First-principles data

As2 Au1 Cs5 (space group R-3m, No. 166) / MN15-L / calculated lowest direct bandgap: 1.101 eV
Al2 As1 In1 P2 (space group P3m1, No. 156) / PET-MAD-S 1.6 (machine-learned potential) (remark: without LO-TO splitting) / top zone-centre optical mode: 451 cm^-1
MnO (space group Cm) / DFT-r2SCAN / cell length a: 5.611 Å / length of lattice vector b: 3.387 Å / c-axis length: 8.385 Å / crystallographic density Dx: 4.575 g cm⁻³ / average distance from each atom to its closest neighbor: 2.029 Å / ∠(a, c) of the conventional cell: 104.2 °; vs lab value: MnO (Fm-3m): density 5.45 g/cm³ (298 K)
Pt6 Y1 Zr1 (space group P4/mmm, No. 123) / DFT-PBEsol / c33: 316.0 GPa / c44: 120.5 GPa / VRH Poisson's ratio: 0.304 / isotropic aggregate VP: 4.537 km/s / polycrystalline transverse sound velocity: 2.408 km/s / Debye temperature ΘD from the average sound velocity: 315.6 K
Nb1 Pt1 (space group Pmma, No. 51) / OFR2 / density of electronic states g(E) within roughly 0.2 eV on either side of the Fermi level: 0.843 states/eV per atom / average band velocity magnitude at EF: 4.134 10⁵ m/s
Mo1 O12 W3 (space group I4mm, No. 107), at 9 GPa / DFT-PBEsol (remark: doubtful) / electron effective mass m*: 0.23 m_0
La3 Ni2 S6 (space group I4/mmm, No. 139), (001) plane strained biaxially by -1.2% / PBEsol+DMFT / calculated Eg: 0.0 eV
Al2 C6 Cl10 N2 S4 (space group P-1, No. 2), at 1.5 GPa / r2SCAN+D4 (remark: doubtful) / electron effective mass m*: 1.86 m_0
LaRuAl (space group C2/m) / DFT-r2SCAN / crystallographic density Dx: 6.664 g cm⁻³ / cell length a: 11.27 Å / length of lattice vector b: 4.732 Å / c-axis length: 5.161 Å / ∠(a, c) of the conventional cell: 104.7 ° / mean bond length between the Ru site and its 7 nearest neighbours: 2.730 Å
Ge4 Si1 (space group R-3m, No. 166), at 3 GPa / DFT-HSE06 / cell volume per atom: 21 Å3/atom
Br1 F6 Li1 (space group R-3m, No. 166) / EV93 / electron effective mass m*: 2.73 m_0
In4 N1 P2 Sb1 (space group Pm, No. 6) / DFT-r2SCAN / density of electronic states g(E) within roughly 0.2 eV on either side of the Fermi level: 0.156 states/eV per atom
Ba2Pd6GeAs (space group R-3m) / DFT-r2SCAN / density of electronic states g(E) within roughly 0.2 eV on either side of the Fermi level: 0.410 states/eV per atom / G_Hill: 24.71 GPa / Hill Young's modulus EH: 68.04 GPa / c11: 137.5 GPa / c12: 70.65 GPa / c13: 71.98 GPa
Li2 Se1 (space group Pn-3m, No. 224) / PET-OMAD-S (machine-learned potential) (remark: doubtful: the cell is unstable against strain in DFT) / c11: 14.64 GPa / c12: 40.17 GPa / c44: -12.65 GPa
Al3 Ge1 Ir1 Sn1 Y3 (space group P-6, No. 174), +1.5% [11-20] uniaxial strain / SOGGA / calculated Eg: 0.0 eV
S3 Sb4 Se3, two-dimensional structure / SCAN / calculated Eg: 1.2 eV
TiGeO4 (space group I-4), +1.5% biaxial strain in the (001) plane, other dimensions held / DFT-r2SCAN / strain energy per atom: 0.568 meV/atom / direction-averaged in-plane stress σip (positive for tension): 0.289 GPa
Pt4Cu3 (space group I4/mmm) / PET-MAD-S 1.6 (machine-learned potential) (remark: without LO-TO splitting) / top zone-centre optical mode: 239 cm^-1
delafossite ScCuO2 (space group R-3m, No. 166), (0001) plane strained biaxially by +3% / DFT-r2SCAN / electron effective mass m*: 0.73 m_0
Ag2 Ga1 In1 Se1 Te3 (space group P1, No. 1), P1 chemical order, 67% hetero-pairs / DFT-r2SCAN / cell volume per atom: 31 Å3/atom
Se2 Si1 (space group P-3m1, No. 164) / rev-vdW-DF2 / bulk modulus: 40 GPa
Cr1 In1 Te4 (space group P2/m, No. 10), -4.5% [010] uniaxial strain / PBEsol+DMFT / largest long-lived d-shell local moment in the paramagnetic state: 2.923 μB / largest instantaneous d-shell magnetic moment: 3.227 μB
C1 O2 (space group R-3m, No. 166) / rVV10 / c13: 1.87 GPa / c33: 33.12 GPa / c44: 3.93 GPa / VRH Poisson's ratio: 0.278; vs lab value: C1 O2 (Pa-3): Poisson's ratio 0.26 (80 K)
Ag1 Hg1 K1 S2 (space group P1, No. 1) / DFT-r2SCAN (remark: doubtful: it includes the strain energy of another functional's geometry) / E_form: -0.6 eV atom⁻¹
Cr2GaC MAX phase (space group P6_3/mmc, No. 194), +2% [0001] uniaxial strain / DFT-r2SCAN / cell length a: 2.838 Å / c-axis length: 12.65 Å / crystallographic density Dx: 6.989 g cm⁻³ / average distance from each atom to its closest neighbor: 2.134 Å / shortest Cr–neighbor distance in the first coordination shell: 1.961 Å / longest center-to-vertex distance in the Cr coordination polyhedron: 1.961 Å; vs lab value: unstrained Cr2GaC (MAX phase, P63/mmc): a = 2.88, c = 12.61 Å; unstrained Cr2GaC (P63/mmc): density 6.81 g/cm³ (theoretical density from lattice parameters)
Pt1 Zn8 (space group I4/mmm, No. 139), +2% biaxial strain parallel to (001), zero out-of-plane strain / MACE-MPA-0 (machine-learned potential) / strain energy per atom: 6.511 meV/atom / direction-averaged in-plane stress σip (positive for tension): 3.408 GPa
C7H9N (space group Fdd2, No. 43) / DD-r2SCANH / calculated Eg: 7.2 eV
Co3 Fe3 Pd4 (space group P3m1, No. 156) / DFT-r2SCAN / cell volume per atom: 13 Å3/atom
C1 Ge1 Zr2 (space group P6_3/mmc, No. 194), at the lattice parameters of Zr2PbC / DFT-r2SCAN / density of electronic states g(E) within roughly 0.2 eV on either side of the Fermi level: 0.443 states/eV per atom
Co7 Ni1 (space group I4/mmm, No. 139) / DFT-r2SCAN / crystallographic density Dx: 8.954 g cm⁻³ / average distance from each atom to its closest neighbor: 2.409 Å / cell length a: 3.970 Å / c-axis length: 11.09 Å / mean bond length between the Ni site and its 14 nearest neighbours: 2.585 Å
MgNi4Zn3 (space group P4/mmm), on the lattice of MgPd4Zn3 / optB86b-vdW / density of electronic states g(E) within roughly 0.2 eV on either side of the Fermi level: 0.392 states/eV per atom
Al5 Co2 Ti1 (space group P2/m, No. 10) / DFT-PBEsol / E_form: -0.2 eV atom⁻¹